Formula  Space group  System  experiment  Method  Atomic volume [Å³/atom]
ordered Hg0.8Zn0.2S  I-4m2, No. 119  +1% uniaxial strain along [100]  -  GGA-PBEsol  24.1
YFI2  P6_3/mmc, No. 194  +1.5% biaxial strain in the (11-20) plane  -  r2SCAN+D3(BJ)-ATM  29.0
GeFBr  C2/m, No. 12  -  -  r2SCAN+rVV10  24.1
CuPt3Ti4  Pmmm, No. 47  -  -  GGA-PBEsol  14.6
LuSbTe  I4/mmm, No. 139  -  -  CAM-B3LYP+SOC  27.7
Mn2Sr2OTe2F2  I4/mmm, No. 139  -  -  r2SCAN meta-GGA  20.2
Li5H4F  R-3m  -  -  AM05  8.1
Al2Os2YB  P4/mmm, No. 123  -  -  optB88-vdW  16.1
WRuO4  I4_1md, No. 109  -  -  GGA-PBEsol  10.8
Ga2S2Se  I41md  -  -  WC  24.7
Mg3Pd6Ag2Au  C2/m  -  -  GGA-PBEsol  15.5
Ta2ZrHfGe2  I4mm, No. 107  -  -  HSE12s  18.4
FeTa5  P4/mmm, No. 123  -1.2% biaxial strain in the (100) plane  -  HSE06 hybrid DFT  16.9
ordered Sn0.4Ge0.6  C2/m, No. 12  -  -  PET-OMAD-S (machine-learned potential)  27.2
WGe  P213  -  -  HSEsol  15.0
SrAl2Zn2Ga2  R-3m  -  -  PET-OMat-S (machine-learned potential)  20.6
ZnNaRbF6  P312, No. 149  -  -  optPBE-vdW  17.9
MoW2GeC4  P3m1, No. 156  -  -  HSE03  12.4
CsH2I  Pmmn  -  -  HSE06+D3  31.9
Al2RuTi  F-43m, No. 216  -  -  GGA-PBEsol  14.1
Au2Ag8InSb  C2/m  at 5 GPa  -  HSE12  17.7
Ge6SiC  P3m1, No. 156  -  -  HISS  19.3
Al4PdNiRu4  Amm2, No. 38  -  -  r2SCAN+rVV10  13.2
PtLiAgSb  F-43m  -  -  r2SCAN meta-GGA  17.1
GaNi  Cmcm, No. 63  -  GaNi (Pm-3m): volume = 12.02 Å³/atom (diffraction)  r2SCAN meta-GGA  12.4
InCuSSe  I2_12_12_1, No. 24  -0.75% uniaxial strain along [001]  -  GGA-PBEsol  22.3
RhLiS2  P-3m1, No. 164  -  -  WC  15.6
MnAg2AuS4  I-42m  +0.5% biaxial strain in the (001) plane  -  GGA-PBEsol  20.5
HfAuAl  F-43m  -0.5% biaxial strain in the (001) plane  -  SCAN  19.8
Co2CaAs2  P-3m1, No. 164  -  -  GGA-PBEsol  17.0
PbBeSb2  I-42d, No. 122  -  -  r2SCAN-L  29.5
AlGaPSb  Pmc2_1, No. 26  -  -  DFT-LDA  23.7